DFT results

the hafnium tungsten oxide HfWO<sub>5</sub> [Pm] (under biaxial strain of +2% in the (001) plane, other dimensions fixed) was studied in PET-OMAD-S (machine-learned potential), where its energy relative to the unstrained structure equals 12.56 meV per atom and its half-trace of the in-plane stress tensor (compression negative) equals 7.076 GPa.
the hafnium vanadium titanium silicide HfV<sub>2</sub>TiSi<sub>8</sub> [Cm] (biaxially strained by +0.5% in the (001) plane) was studied in GGA-PBEsol, where its mean atomic volume equals 13.9 Å³/atom.
moissanite-6H (SiC) (+3% axial strain in the [0001] direction) was studied in PET-OMat-S (machine-learned potential), where its energy relative to the unstrained structure equals 14.33 meV per atom and its tension-positive uniaxial stress equals 14.39 GPa.
the lead titanium tantalum oxide Pb<sub>2</sub>TiTaO<sub>6</sub> [P4/mmm] (+1.6% axial strain in the [110] direction) was studied in SCAN (remark: doubtful), where its largest local magnetic moment (spin contribution) equals 0.524 μ_B.
Within GGA-PBE, CsPbIBr2 [P4/mmm] (remark: doubtful: it includes the strain energy of another functional's geometry) is found to have a ΔE<sub>f</sub> of -1.27 eV per atom.
LaHgAl<sub>3</sub> intermetallic [I4mm] was studied in r²SCAN, where its bulk elastic modulus equals 77 GPa.
Zr<sub>2</sub>Al intermetallic [I4/mcm] (biaxially strained by -0.8% in the (001) plane) was studied in PET-OMat-S (machine-learned potential), where its mean atomic volume equals 20.9 Å³/atom.
the tantalum niobium phosphide TaNbP<sub>2</sub> [Imm2] (Imm2-ordered, unlike-pair fraction 17%) was studied in PET-OMAD-S (machine-learned potential), where its mean atomic volume equals 15.5 Å³/atom.
Within MACE-MPA-0 (machine-learned potential), IrMn intermetallic [P4/mmm] (-3% axial strain in the [110] direction) is found to have a mean atomic volume of 13.4 Å³/atom. In experiments on unstrained IrMn (P4/mmm), the volume is 13.53 Å³/atom (diffraction).
Within optB88-vdW, Mo1 Se2 Te2 W1 [P3m1] (+6.75% shear deformation between [11-20] and [0001]) is found to have a direction-averaged hole mass m<sub>h</sub> (harmonic mean) of 1.095 m0, an energy relative to the unstrained structure of 3.925 meV per atom and a shear stress τ of 0.656 GPa.
Within GGA-PBEsol, MnFePd<sub>6</sub> intermetallic [Fm-3m] (remark: doubtful) is found to have a DOS spin polarization near E<sub>F</sub> of -17.85 %.
Ge1 O8 Si3 [Cmmm] was studied in SevenNet-0 (machine-learned potential), where its mean atomic volume equals 8.4 Å³/atom.
A two-dimensional (2D) nanosheet of Lu1 S2 Se2 Ta1 was studied in WC, where its density of electronic states g(E) within roughly 0.2 eV on either side of the Fermi level equals 0.139 states/eV per atom.
Within GGA-PBE, LiCl [P63mc] (at 2 GPa) is found to have a mean atomic volume of 19.5 Å³/atom. In experiments on LiCl (Fm-3m) at ambient pressure, the volume is 17.00 Å³/atom (diffraction).
N2 Si1 Zn1 [R3m] (biaxially strained by +1.5% in the (0001) plane) was studied in MACE-MPA-0 (machine-learned potential) (remark: without LO-TO splitting), where its highest-frequency Γ mode without LO–TO splitting equals 952 1/cm.
Within LAK, Ge1 Sb7 Zr4 [Pm] is found to have a density of electronic states g(E) within roughly 0.4 eV on either side of the Fermi level of 0.260 states/eV per atom.